First-principles data

crystal & space group & case & theory & remark & result & measured \\
\hline
barium gallium oxide Ba$_{4}$Ga$_{2}$O$_{7}$ & P2$_{1}$/c, No. 14 & - & r2SCAN & - & highest phonon frequency 697 cm-1; highest longitudinal phonon frequency at gamma 697 cm-1; mean phonon frequency 256 cm-1; Debye temperature of the mean phonon frequency 491 K; widest phonon gap 151 cm-1; zero point energy 47.6 meV/atom & - \\
La$_{2}$O$_{2}$(O$_{2}$) & C2/m, No. 12 & - & r2SCAN & - & highest phonon frequency 870 cm-1; mean phonon frequency 288 cm-1; Debye temperature of the mean phonon frequency 552 K; widest phonon gap 338 cm-1; zero point energy 53.6 meV/atom; isochoric specific heat at 298 K 0.366 J/(g K) & - \\
open-framework elemental silicon (Si24) & Cmcm, No. 63 & temperature: 600 K & r2SCAN & - & median speed (heat carriers along the best direction) 3.7 km/s; median lifetime (heat carriers along the best direction) 23 ps & - \\
magnesium metaborate (MgB$_{2}$O$_{4}$) & C2/c, No. 15 & - & r2SCAN & - & highest phonon frequency 1284 cm-1; highest longitudinal phonon frequency at gamma 1284 cm-1; mean phonon frequency 625 cm-1; Debye temperature of the mean phonon frequency 1199 K; widest phonon gap 0 cm-1; zero point energy 116.3 meV/atom & - \\
rubidium difluoroiodate (RbIO$_{2}$F$_{2}$) & Pca2$_{1}$, No. 29 & - & r2SCAN & - & static dielectric constant 5.8 & - \\
TlVO$_{2}$(SO$_{4}$)·3H$_{2}$O & P2$_{1}$, No. 4 & - & r2SCAN & signs depend on the cell's orientation & electrons' part of the Pockels coefficient (r22) -0.73 pm/V; electrons' part of the Pockels coefficient (r61) -1.65 pm/V; electrons' part of the Pockels coefficient (r32) -0.24 pm/V; electrons' part of the Pockels coefficient (r12) -1.54 pm/V; electrons' part of the Pockels coefficient (r43) -0.24 pm/V; electrons' part of the Pockels coefficient (r41) 0.03 pm/V & - \\
Ag$_{2}$In$_{2}$Te$_{3}$S & C2, No. 5 & - & r2SCAN & - & rms displacement along one axis (S, 0 K) 5.5 pm; rms displacement along one axis (S, 300 K) 13.4 pm; rms displacement along one axis (Ag, 0 K) 5.6 pm; rms displacement along one axis (Ag, 300 K) 18.8 pm; rms displacement along one axis (In, 0 K) 4.4 pm; rms displacement along one axis (In, 300 K) 13.4 pm & - \\
bismuth molybdenum oxide Bi$_{2}$MoO$_{6}$ & Cmce, No. 64 & - & r2SCAN & has imaginary modes; without LO-TO splitting & highest zone-center phonon frequency 921 cm⁻¹ & Bi2MoO6 (gamma, Pca21): highest zone-centre phonon 853 cm⁻¹ (powder, Raman) \\